Simulation summary

compound, symmetry, system, functional, remark, result, lab value
PtNiCu₂ intermetallic, Cm, -, DFT (r2SCAN), doubtful, spin polarisation near the Fermi level -50.62 %, -
Fe₄Co intermetallic, I4/mmm, -, DFT-PBEsol, -, spin polarisation near the Fermi level 22.41 %; largest spin moment on one atom 2.549 μB, -
HfMoWTiO8, Pmmm, +2% biaxial strain in the (100) plane, LAK, "doubtful: the cells may be in different spin or electronic states, so their differences needn't come from the stated change", spin polarisation near the Fermi level 35.22 %; largest spin moment on one atom 1.955 μB, -
potassium lanthanum ruthenium selenide (KLaRu₂Se₆), P4/mmm, -, DFT-PBE, -, spin polarisation near the Fermi level -8.29 %; largest spin moment on one atom 0.672 μB, -
chromium niobium carbide (Cr₂Nb₄C₃), P3̄m1, using the Ta₂Nb₄C₃ cell parameters, DFT (r2SCAN), -, spin polarisation near the Fermi level -16.68 %; largest spin moment on one atom 2.572 μB, -
calcite-type FeBO3, R-3c, -, DFT-PBEsol, not the ground state, spin polarisation near the Fermi level -22.57 %, -
Mn₂Ba₂Sb₂O, P6₃/mmc, "+2% biaxial strain parallel to (0001), zero out-of-plane strain", DFT-PBEsol, -, "spin polarisation near the Fermi level -46.50 %; largest spin moment on one atom 4.096 μB; energy relative to the unstrained cell 7.505 meV/atom; mean in-plane stress, positive in tension 2.302 GPa", -
MnFePtCo intermetallic, P4mm, "[001] axis strained by -4.5%, remaining dimensions unchanged", DFT-PBEsol, doubtful, spin polarisation near the Fermi level -38.28 %, -
ordered Zr₀.₅Ti₀.₅Cu, P4mm, "+1% biaxial strain parallel to (001), zero out-of-plane strain", DFT-PBEsol, -, "spin polarisation near the Fermi level -0.06 %; energy relative to the unstrained cell 2.085 meV/atom; mean in-plane stress, positive in tension 2.531 GPa", -
Fe₂RuPd₂Ni₃ intermetallic, Pmm2, -, DFT-PBE, -, spin polarisation near the Fermi level -11.45 %; largest spin moment on one atom 3.050 μB, -
vanadium tin selenide (VSnSe₄), -, "ultrathin sheet, +1% in-plane uniaxial strain perpendicular to the shortest lattice vector", DFT-PBEsol, doubtful, spin polarisation near the Fermi level 47.94 %; largest spin moment on one atom 0.816 μB, -
FePtNi₆ intermetallic, P4/mmm, -, DFT-PBEsol, -, spin polarisation near the Fermi level -65.59 %; largest spin moment on one atom 2.835 μB, -
strontium vanadium oxide (SrVO₃), Pm3̄m, using the SrMoO₃ cell parameters, DFT-PBEsol, "doubtful: the k-mesh, or the interpolation on it, may be too coarse", spin polarisation near the Fermi level 17.75 %; largest spin moment on one atom 0.354 μB, -
Ru5Rh3, Im-3m, -, r2SCAN+rVV10, -, spin polarisation near the Fermi level -18.51 %; largest spin moment on one atom 1.427 μB, -
Cr₂S₂Se, -, ultrathin sheet, DFT-PBEsol, "doubtful: the average over energy may be far from the value at the Fermi level itself, and can even change the other way", spin polarisation near the Fermi level 94.44 %, -
titanium chromium aluminum nitride (Ti₂Cr₂AlN₃), P6₃mc, biaxially strained by -1.5% in the (0001) plane, optB88-vdW, doubtful: a reported test of magnetic order or of stability may not show what is said of it, spin polarisation near the Fermi level 22.31 %; largest spin moment on one atom 2.234 μB, -
CuZnTi2O6, R3, -, PBE+U, -, spin polarisation near the Fermi level -100 %, -
MnFeCo intermetallic, I4mm, uniaxial strain ε = -1% along [100], DFT-PBEsol, doubtful, spin polarisation near the Fermi level 45.67 %, -
barium vanadium ruthenium oxide (Ba₂VRuO₆), P4/mmm, -, DFT-PBE, doubtful, spin polarisation near the Fermi level -3.77 %, -
cubic Pb₂CoTeO₆, -, -, DFT-PBE, not the ground state, spin polarisation near the Fermi level -97.81 %; largest spin moment on one atom 2.475 μB, "Pb2CoTeO6 (P21/c): ordered moment 2.43 μB (for Co, at 5 K, by neutron diffraction, on a powder)"
hafnium vanadium oxide (HfVO₄), P2₁/c, -, DFT-PBE, "doubtful: the average over energy may be far from the value at the Fermi level itself, and can even change the other way", spin polarisation near the Fermi level 98.70 %, -
Fe₃CoMnNi intermetallic, P4mm, sheared by +2.4% between the [001] and [110] axes, DFT (LDA), -, spin polarisation near the Fermi level 2.80 %; largest spin moment on one atom 1.505 μB; energy relative to the unstrained cell 3.626 meV/atom; shear stress 4.925 GPa, -
Fe2Au3, I4/mmm, -, WC, doubtful, spin polarisation near the Fermi level -64.62 %, -
nickel ruthenium germanide (Ni₂RuGe), Fm3̄m, -, DFT-PBE, doubtful, spin polarisation near the Fermi level -14.66 %; largest spin moment on one atom 0.279 μB, -
indium iron chromium oxide (InFeCrO₄), R3m, -, DFT-PBE, -, spin polarisation near the Fermi level -54.63 %; largest spin moment on one atom 3.712 μB, -
hafnium niobium vanadium oxide (HfNb₂VO₈), Cmmm, uniaxial strain ε = -0.8% along [001], optB86b-vdW, -, spin polarisation near the Fermi level 60.13 %; largest spin moment on one atom 1.724 μB, -
lead chromium nitride (Pb₂CrN₂), I4/mmm, -, rev-vdW-DF2, doubtful, spin polarisation near the Fermi level 85.62 %, -
vanadium aluminum oxide (VAlO₃), R32, -, AM05, -, spin polarisation near the Fermi level 99.98 %; largest spin moment on one atom 1.822 μB, -
Fe₂Co₃Ag₃ intermetallic, P4mm, uniaxial strain ε = -0.75% along [001], DFT-PBEsol, doubtful, spin polarisation near the Fermi level -50.58 %, -
magnetite (Fe3O4), Fd-3m, -, RPBE, "doubtful: the average over energy may be far from the value at the Fermi level itself, and can even change the other way", spin polarisation near the Fermi level -77.62 %, -
calcium titanium cadmium antimonide (CaTiCd₄Sb₄), P2/m, -, DFT-PBEsol, -, spin polarisation near the Fermi level 71.86 %; largest spin moment on one atom 1.271 μB, -
La3Re2O10, C2/m, -1.5% biaxial strain in the (001) plane, DFT-PBE, -, "spin polarisation near the Fermi level 8.13 %; largest spin moment on one atom 0.213 μB; energy relative to the unstrained cell 3.748 meV/atom; mean in-plane stress, positive in tension -2.723 GPa", -